First-principles data

## AuBiAs (gold bismuth arsenide) (P2$_1$3), neutral bismuth interstitial, 24-atom cell
r²SCAN+D3(BJ)-ATM results
density of states within about 0.4 eV of the Fermi level: 0.364 states/eV per atom

## Ag2Zn2TeO6 (C2/m), (010) surface, 9.2 Å film
r²SCAN+D3(BJ) results
ionization energy: 5.3 eV

## NiVO$_4$ (nickel vanadium oxide) (C2/c)
r²SCAN+rVV10 results
remark: doubtful
hole mass (harmonic mean over directions): 2.465 m_e

## InV$_4$C$_2$Sb (P$\bar{6}$m2), substitutional zirconium impurity at the vanadium site (site 2 of 2), 1 in 16
SevenNet-0 (machine-learned potential) results
substitution energy: -0.5 eV

## Ti$_5$TaAl$_6$ intermetallic (Cmmm), neutral missing titanium atom (next to 8 Al, 1 Ta and 3 Ti), 36-atom cell
LDA results
density of states within about 0.4 eV of the Fermi level: 0.845 states/eV per atom

## GdPdBi intermetallic (F$\bar{4}$3m), (110) slab, 4.7 Å film
r²SCAN results
electron affinity: 3.3 eV

## ε-InSe, free-standing 2D crystal, 3 layers
HSE06@PBE results
theoretical smallest direct gap: 1.457 eV
measured: InSe (P-6m2): optical gap = 1.9 eV (film, 2 layers, 300 K, photoluminescence)

## ScZrCoGe$_2$ (scandium zirconium cobalt germanide) (C2/m)
HSE results
density of states within about 0.4 eV of the Fermi level: 0.316 states/eV per atom

## Pd$_6$AgBi intermetallic (P4/mmm), neutral nitrogen in an interstitial position, 32-atom cell, from the pure elements
GGA-PBEsol results
defect formation energy: 2.1 eV

## WCo intermetallic (P6$_3$/mmc), (10$\bar{1}$0) slab, 8.3 Å film
GGA-PBEsol results
density of states within about 0.2 eV of the Fermi level: 1.095 states/eV per atom

## SnPb$_2$S$_2$Se (P1), neutral tin antisite on the selenium site (next to 3 Pb and 3 Sn), 36-atom cell, from the pure elements
TM results
remark: doubtful: it includes the strain energy of another functional's geometry
defect formation energy: 1.8 eV

## MgLaZnIn intermetallic (F$\bar{4}$3m), (110) slab, 7.7 Å film
HSE results
work function: 3.8 eV

## BaTiF6 (R-3m), (11-20) surface, 7.4 Å film
HSE results
theoretical band gap: 7.1 eV

## Al2AsSb (R-3m), Te substituting for Sb, 1 in 13
r²SCAN results
remark: doubtful
substitution energy: -0.6 eV

## In7Te10 (R32), Mg substituting for In (site 1 of 3), 1 in 14
HSE results
theoretical widest gap near the Fermi level: 1.666 eV
theoretical gap between filled and empty levels: 0.000 eV

## Mo$_2$SSe$_2$Te (C2/m), free-standing 2D crystal, 1 layer
r²SCAN+D3(BJ) results
remark: doubtful
ionization energy: 5.1 eV

## Ir$_3$Sc$_3$Ge$_2$Si (P31m), neutral scandium antisite on the iridium site, 27-atom cell, from the pure elements
optB88-vdW results
remark: doubtful: it includes the strain energy of another functional's geometry
defect formation energy: 0.9 eV

## Sr$_2$HfPbO$_6$ (strontium hafnium lead oxide) (P2$_1$/c), (010) slab, 5.9 Å film
TASK results
theoretical smallest direct gap: 3.103 eV

## ordered Sn$_{0.75}$Si$_{0.25}$O$_2$ (P3m1)
MS2 results
remark: doubtful: the cell and its end members may not have kept one structure
energy of mixing from SiO2 and SnO2 in the P63/mmc structure: 49.76 meV/atom

## Ag$_2$TeI$_6$ (P$\bar{3}$1m), free-standing 2D crystal, 1 layer
rVV10 results
energy of formation: -0.4 eV/atom

## SrAs (strontium arsenide) (Immm)
r²SCAN+D3(BJ) results
volume: 32 Å³/atom

## Ga$_2$S$_2$Te(010) surface (Cc), 13.9 Å film
LDA results
theoretical smallest direct gap: 0.766 eV

## Be$_3$Cd$_2$Zn$_2$Se$_7$ (beryllium cadmium zinc selenide) (Cm), substitutional arsenic impurity at the selenium site (site 2 of 7), 1 in 21
SevenNet-0 (machine-learned potential) results
substitution energy: 1.4 eV

## SrAuAs (strontium gold arsenide) (P6$_3$/mmc), (11$\bar{2}$0) slab, 6.7 Å film
r²SCAN results
mean distance to the nearest neighbour: 2.737 Å
distance between the film's outermost nuclei: 4.867 Å
shortest distance between two atoms: 2.509 Å